Computed values

Q: What does strained cells' levels (r2SCAN, without spin-orbit coupling) give for TlLaSe2 (R-3m)?
A: The CBM deformation potential E_def is 2.2 eV.

Q: What does r2SCAN with independent particles and HSE06's gap, at long wavelengths give for AgAsIn2Te2 (Cc, No. 9)?
A: The long-wavelength birefringence in the independent-particle approximation is 0.064 and the zero-frequency IPA refractive index n(0) is 3.19.

Q: What does r²SCAN give for the (210) surface of ZnBeO2 (Pna21)?
A: The E_surf is 1.28 J/m².

Task: estimate the r²SCAN result for BLi3S3 (Pnma, No. 62).
Answer: average volume per atom 18.1 Å3/atom
In the lab, it shows a volume of 18.05 Å³/atom (293 K, diffraction).

Task: estimate the r²SCAN result for sillenite-type Bi12O20Ti.
Answer: net magnetization 0.00 Bohr magnetons per atom

Q: What does r²SCAN give for a (132)-oriented AlGa2N3 surface (Imm2, No. 44)?
A: The E_surf is 2.20 J/m².

Q: What does r²SCAN give for B6Fe21W2 (Fm-3m, No. 225)?
A: The largest local moment is 3.11 μB, the magnetic polarization J is 1.78 T, the magnitude of the spin polarisation of the Fermi-level density of states is 2 % and the energy advantage of parallel spin alignment over the best alternative arrangement is 49 meV per magnetic atom.

Q: What does an independent-particle absorption spectrum (r2SCAN+rVV10, shifted to HSE06's gap) give for orthorhombic Cu2GeS4Zn?
A: The calculated offset of the absorption edge above E_g is 0.17 eV, the Δn(589 nm) is 0.278 and the n(589 nm) is 2.96.
Experiment gives Cu2GeS4Zn (phase not stated) a refractive index of 2.65 (at 886 nm, at photon energy 1.4 eV).

Task: estimate the HSE06+D3 result for Ag2S2SnTe (Cmc21, No. 36).
Answer: calculated smallest direct band-gap energy E_g,dir 1.23 eV, crystal density 5.59 g cm⁻³ and E_hull (compound itself excluded from the hull) 104 meV per atom

Task: estimate the r²SCAN result for Cu2Sb-type AlGeMn.
Answer: net magnetization 0.79 Bohr magnetons per atom
In the lab, AlGeMn (P4/nmm) shows a saturation moment per atom of 0.567 μB (Cu2Sb type).

Q: What does r2SCAN+rVV10 give for a (120)-oriented orthorhombic BeN2Si surface (Pna21, No. 33)?
A: The ionization potential (IP) is 5.77 eV.

Task: estimate the r2SCAN+rVV10 result for a (10-1)-oriented Al2S2Se2Zn surface (C2, No. 5).
Answer: E_surf 0.77 J/m²

Task: estimate the r2SCAN+rVV10 result for MgGeP2 (I-42d).
Answer: K_0 73 GPa

Task: estimate the LDA result for the (131) surface of BaCuSn2 (Cmcm).
Answer: E_surf 0.71 J/m²

Task: estimate the an independent-particle absorption spectrum (r2SCAN+rVV10, shifted to HSE06's gap) result for Cu2SiTe3 (Cc, No. 9).
Answer: calculated offset of the absorption edge above E_g 0.18 eV, Δn(589 nm) 0.756 and n(589 nm) 3.31

Q: What does HSE give for ordered Mg0.5Cd0.5Te (I-42d, No. 122)?
A: The calculated VBM–CBM gap is 2.45 eV.

Q: What does r2SCAN+rVV10 give for Ce2O6Zr (P-3m1, No. 164)?
A: The average volume per atom is 12.5 Å3/atom.

Q: What does r²SCAN give for the (10-2) surface of BiTa3O9 (P21/m)?
A: The ionization potential (IP) is 6.91 eV.

Q: What does BSE on r2SCAN give for hexagonal GaO3Y (P63cm, No. 185)?
A: The oxygen K-edge XANES linear dichroic signal is 1.26 Mb and the BSE core-exciton binding energy of the first O K-edge peak is -0.8 eV.

Task: estimate the r²SCAN result for Cd6MnO8 (Fm-3m, No. 225).
Answer: K_0 140 GPa

Q: What does r2SCAN+rVV10 give for Cu2TiTe3 (C2/m)?
A: The average volume per atom is 23.1 Å3/atom.
In experiments on it, the volume is 23.34 Å³/atom (diffraction).

Q: What does r²SCAN give for L21 CeCu2In?
A: The average volume per atom is 19.2 Å3/atom.
As measured, it has a volume of 19.57 Å³/atom (diffraction).

Q: What does r2SCAN+rVV10 give for MoN5Sr5 (C2/m, No. 12)?
A: The ΔH_f is -1.02 eV/atom.

Task: estimate the r2SCAN, Reuss's bound at 300 K result for chalcopyrite AlCuTe2.
Answer: B_R (300 K, r2SCAN) 53.9 GPa

Task: estimate the rev-vdW-DF2 result for Sr2O(CN2) (Ibam).
Answer: ΔH_f -1.55 eV/atom

Q: What does the Boltzmann equation for a metal (on r2SCAN's electron-phonon coupling, with PBEsol's spin-orbit correction) give for PtTe (R-3m)?
A: The electron MFP at 300 K (r²SCAN, incl. SOC correction if any) is 8.8 nm, the phonon contribution to the electrical resistivity at 300 K at the r2SCAN level, with any spin-orbit coupling (SOC) correction included is 15.39 micro-ohm cm, the line resistivity at 8 nm linewidth and 300 K (square cross-section, r2SCAN with any spin-orbit coupling correction) is 24.9 micro-ohm cm, the τ_Drude(300 K) is 10.8 fs, the resistivity along the most resistive direction divided by that along the least resistive (r²SCAN, any spin-orbit correction included) is 2.41 and the phonon-limited resistivity at 300 K along the most conductive direction (r2SCAN, with any spin-orbit correction) is 12.39 micro-ohm cm.

Q: What does r²SCAN give for brannerite-type MgO6V2 (C2/m, No. 12)?
A: The K_0 is 59 GPa.

Q: What does r2SCAN+rVV10 give for a (0001)-oriented BS2Tl surface (R-3m, No. 166)?
A: The E_surf is 0.25 J/m².

Task: estimate the r2SCAN+U+rVV10 result for Br6Li2Mo (R-3, No. 148).
Answer: shear modulus G 10 GPa and elastic modulus (E) 25 GPa

Q: What does r²SCAN give for Li3Cu4Al2 (P-3m1)?
A: The K_0 is 80 GPa.

Task: estimate the Meep, on r2SCAN with the gap of HSE06 result for Gd2Ti2O7 (Fd-3m).
Answer: 365 nm extinction ratio as a wire-grid polarizer 0.2 dB and optical transmission through the wire-grid polarizer (WGP) at 365 nm 96 %

Task: estimate the r2SCAN+U result for Co3Li4Nb2O16Sn3 (Cm, No. 8).
Answer: crystal density 5.30 g cm⁻³ and E_hull (compound itself excluded from the hull) 39 meV per atom